First-principles data

Within DFT (r2SCAN), ordered K0.5Na0.5SbO3 (space group R-3) is found to have a formation enthalpy of -1.78 eV atom⁻¹.

Within DFT (r2SCAN), strontium indium oxide (311) (space group Fd-3m) is found to have a surface energy of 1.09 J/m2.

orthorhombic iron disilicide was studied in hybrid DFT (HSE06), where its calculated bandgap equals 1.60 eV. When FeSi2 (Cmce) is measured, the band gap is 0.86 eV (β, 77 K, indirect, optical measurements).

YInBi2 (space group P21/m) was studied in r²SCAN+rVV10, where its net magnetization equals 0.00 μ_B/atom.

tetragonal PbTiO3 (space group P4mm) was studied in DFT (r2SCAN), where its maximum directional lattice thermal conductivity at 300 K from the Boltzmann transport equation with r2SCAN equals 6.66 W/m-K.

Within DFT (r2SCAN), trigonal barium silicide (spin-orbit: if heavy) is found to have an Allen-Dynes logarithmic average frequency ω_ln (r2SCAN, any SOC correction included) of 21.3 meV, a clean-limit London penetration depth (r2SCAN, with any spin-orbit correction) of 66 nm, a ξ_0 (clean limit, r2SCAN + any SOC correction) of 6229 nm and a r2SCAN λ⟨ω²⟩ with spin-orbit correction where applied of 253 meV².

Within DFT (r2SCAN), Hf2IrAl3 (010) (space group Ama2) is found to have a work function φ of 4.07 eV.

La4InS3 (space group Pm-3m) was studied in DFT (r2SCAN), where its formation enthalpy equals -1.90 eV atom⁻¹.

TiSn3O8 (space group Pc) was studied in G0W0 from r²SCAN (with r²SCAN's spin-orbit coupling added), where its minimum vertical band gap from one-shot GW with spin-orbit coupling equals 3.58 eV and its calculated offset of the smallest direct gap above the band gap in G0W0 with SOC equals 0.00 eV.

Within DFT (r2SCAN), ScGeSi (space group Cmcm) (spin-orbit: if heavy) is found to have a r2SCAN resistivity of a square wire of width 8 nm at 300 K, including any spin-orbit correction of 26.8 μΩ·cm.

CaAlSiO4F (space group C2/c) was studied in hybrid DFT (HSE06), where its calculated bandgap equals 7.27 eV.

Within DFT (r2SCAN), CuBe4 (space group I-4) is found to have a cell volume per atom of 8.5 Å3/atom.

ScNiIn (20-21) (space group P-62m) (treated as non-magnetic) was studied in DFT (LDA), where its surface energy equals 1.56 J/m2.

SrPtH4 (space group Immm) was studied in DD-RSH-CAM with spin-orbit coupling, where its calculated bandgap equals 2.75 eV.

Within DFT (r2SCAN), Sc3Ni3Si (space group Cmcm) is found to have a shear elastic modulus of 40 GPa and an elastic modulus (E) of 108 GPa.

Within hybrid DFT (HSE06), rhombohedral GeSe (space group R3m) is found to have a calculated E_g (direct) of 0.69 eV. Experimentally, GeSe (Pnma) has a smallest direct gap of 1.15 eV (single crystal, room-temperature absorption).